First-principles data

r2SCAN+rVV10 run on IrAsS in Pmn21 finished: volume = 16.8 Å³/atom
r2SCAN run on thorium carbide (ThC4) in C2/m finished: volume = 12.1 Å³/atom
r2SCAN run on barium tantalum niobium oxide (BaTaNbO6) in Pc finished: volume = 13.9 Å³/atom
r2SCAN+rVV10 run on Li4MoO5 in Cc finished: volume = 8.6 Å³/atom; vs experiment: Li4MoO5 (P-1): volume 8.91 Å³/atom (diffraction)
r2SCAN+rVV10 run on Rb4KBi2 intermetallic in R-3m finished: volume = 47.4 Å³/atom
r2SCAN+rVV10 run on Tl2Se in P31m finished: volume = 30.8 Å³/atom
rev-vdW-DF2 run on Ga2AsSeBr in Cmc21 finished: volume = 26.3 Å³/atom
r2SCAN+rVV10 run on K2PdPt2Se4 in Fmmm finished: volume = 25.5 Å³/atom
r2SCAN+rVV10 run on cesium silver zinc sulfide (CsAgZnS2) in Cmme finished: volume = 25.7 Å³/atom
r2SCAN run on cesium gallium tungsten oxide (Cs3GaWO6) in Cmc21 finished: volume = 21.7 Å³/atom
r2SCAN+D4 run on Cd3Ti4S8Cl6 in P-3 finished: volume = 23.3 Å³/atom
r2SCAN run on NaCa2Pt2 in Immm finished: volume = 22.8 Å³/atom
r2SCAN+rVV10 run on beta-SrNH finished: volume = 13.6 Å³/atom
r2SCAN run on lithium tantalum boride (LiTaB4) in P6/mmm finished: volume = 9.2 Å³/atom
PBEsol run on rubidium sodium magnesium fluoride (RbNa3Mg4F12) in Cmcm finished: volume = 12.0 Å³/atom
r2SCAN+rVV10 run on K4HfTe3Cl2 in Cmcm finished: volume = 33.2 Å³/atom
r2SCAN run on CeThOsIr intermetallic in Amm2 finished: volume = 22.4 Å³/atom
r2SCAN+rVV10 run on barium lutetium bismuth oxide (Ba2LuBiO6) in Fm-3m finished: volume = 15.4 Å³/atom
r2SCAN run on magnesium fluoride (MgF2) in P-31m finished: volume = 10.7 Å³/atom; vs experiment: MgF2 (P42/mnm): volume 10.87 Å³/atom (diffraction)
r2SCAN run on Ga3SbSe2Br2 in Imm2 finished: volume = 30.1 Å³/atom
PBEsol run on Li3AlF6 in R-3 finished: volume = 9.6 Å³/atom
r2SCAN+rVV10 run on GaPSeS3 in P1 finished: volume = 23.0 Å³/atom
r2SCAN+rVV10 run on SrCuSbF in P4/nmm finished: volume = 20.3 Å³/atom
r2SCAN+rVV10 run on Mg2PCl in I-42d finished: volume = 24.6 Å³/atom
PBEsol run on Pb3Zr2N2S2 in P-3m1 finished: volume = 22.0 Å³/atom
r2SCAN+rVV10 run on Hf(CN2)2 in Pn-3m finished: volume = 29.3 Å³/atom
r2SCAN+rVV10 run on Cs4Te2Se3S in P21/m finished: volume = 37.4 Å³/atom
r2SCAN run on magnesium rhodium beryllium boride (Mg2Rh5BeB2) in P4/mbm finished: volume = 12.0 Å³/atom
r2SCAN run on lithium scandium antimonide (Li3ScSb2) in P-3m1 finished: volume = 19.8 Å³/atom
PBE0 run on RbTaO2(OH)2 in P31m finished: volume = 12.3 Å³/atom
r2SCAN run on ruthenium titanium antimonide (Ru2TiSb) in I4/mmm finished: volume = 15.5 Å³/atom
r2SCAN run on chalcopyrite BeSnAs2 in I-42d finished: volume = 22.2 Å³/atom